DFT results

hexagonal BaPbP in P-6m2 by DFT (PBE) => density 6.351 g cm⁻³, mean nearest-neighbour (NN) spacing 3.129 Å, a-axis length 4.945 Å, unit-cell parameter c 4.636 Å, ⟨dNN⟩ (Ba site, 12-fold coordination) 3.677 Å
2H-CuGaO2 in P63/mmc by MACE-MPA-0 (machine-learned potential) (remark: doubtful: it includes the strain energy of another functional's geometry) => enthalpy of formation -1.5 eV per atom
trigonal CdHgSeTe in P3m1 by DFT (PBEsol) (remark: doubtful: it includes the strain energy of another functional's geometry) => enthalpy of formation -0.3 eV per atom
tetragonal Pb2ZnS2Te in I4mm, at 1.5 GPa by PET-OMAD-S (machine-learned potential) => atomic volume 27 Å³/atom
orthorhombic Cd3NiS4 in Amm2 by DFT (PBE) => atomic volume 24 Å³/atom
LiCuBr2 in P-4m2 by GW (G₀W₀@PBE) => theoretical energy gap 3.1 eV
trigonal RhSe2 (rhodium diselenide) in P-3m1 by PBE+D3(BJ) => enthalpy of formation -0.4 eV per atom
cubic BaTiS3 (barium titanium sulfide) in Pm-3m by SCAN => atomic volume 22 Å³/atom [measured: BaTiS3 (P63/mmc): volume 22.92 Å³/atom (diffraction)]
monoclinic In3SbSe3Te3 in Cm by DFT (PBE) (remark: doubtful: the gap is so narrow that the bands may be crossed or inverted) => theoretical smallest direct gap 0.375 eV
rhombohedral InTaO3 in R32 by DFT (PBE) => enthalpy of formation -2.1 eV per atom
hexagonal close-packed tin, started as hcp by DFT (r2SCAN) => atomic volume 27 Å³/atom [measured: Sn (I41/amd): volume 27.06 Å³/atom (298 K, diffraction)]
trigonal RhCo2Ag in P3m1 by DFT-LDA => electronic DOS in a window of about ±0.2 eV centered on the Fermi energy 0.869 states/eV per atom, mean magnitude of the group velocity on the Fermi surface 3.488 10⁵ m/s, spin polarization P close to the Fermi level -20.45 %, maximum atom-resolved spin moment 1.791 μB
hexagonal NaBeAs in P63/mmc, started as P63mc by DFT (PBE) => enthalpy of formation -0.4 eV per atom
orthorhombic Ru3Ir in Pmm2, +3% biaxial strain in the (001) plane by DFT (PBE) => a-axis length 2.810 Å, b-axis length 4.446 Å, unit-cell parameter c 4.650 Å, density 14.16 g cm⁻³, mean nearest-neighbour (NN) spacing 2.711 Å, min. Ir–1NN distance 2.715 Å
trigonal W2N (ditungsten nitride) in P-31m, -1% biaxial strain in the (0001) plane by optB88-vdW => atomic volume 13 Å³/atom
AlOCl in Pmmn, -1% uniaxial strain along [100] by PBE+D3(BJ) => E(ε) − E(0) 0.934 meV per atom, uniaxial stress (+ tensile, − compressive) -1.892 GPa
monoclinic ordered Mg0.5Zn0.5O in Cm, +2% biaxial strain in the (010) plane by DFT-LDA => atomic volume 12 Å³/atom
monoclinic ZrSiO4 (zirconium silicate) in P21/c by PBE0+D3(BJ) => theoretical energy gap 5.0 eV [measured: ZrSiO4 (phase not stated): band gap 6.5 eV]
monoclinic RuSTe in Cm by DFT (PBEsol) => a-axis length 18.63 Å, b-axis length 3.707 Å, unit-cell parameter c 5.138 Å, density 7.324 g cm⁻³, mean nearest-neighbour (NN) spacing 2.402 Å, conventional unit-cell parameter β 91.03 deg
monoclinic MnNbSi2 in P21 by DFT (PBEsol) => net magnetic moment μ 0.3 Bohr magnetons per atom
trigonal Al3Nb3C4 in P-3m1, at 5 GPa by DFT (PBE) => electronic DOS in a window of about ±0.2 eV centered on the Fermi energy 0.653 states/eV per atom
orthorhombic Ti2TaCo6Al3 in Pmm2, +1% biaxial strain in the (001) plane by DFT (PBEsol) => d_max from Ta to its first coordination shell 2.778 Å, out-of-plane strain ε⊥ for the (001) orientation -1.146 %
rhombohedral Hg2Zn5S6Te in R3m by DFT-LDA => second-order elastic constant C44 18.54 GPa, polycrystalline Poisson's ratio ν (Hill average) 0.365, longitudinal wave velocity of the polycrystalline aggregate 4.224 km/s, transverse sound velocity vt of the polycrystalline aggregate 1.947 km/s, Debye temperature ΘD from the average sound velocity 234.0 K
orthorhombic ordered VSn0.5Ge0.5 in Pmmm, at 12 GPa by DFT (PBEsol) => electronic DOS in a window of about ±0.2 eV centered on the Fermi energy 0.782 states/eV per atom, mean magnitude of the group velocity on the Fermi surface 3.802 10⁵ m/s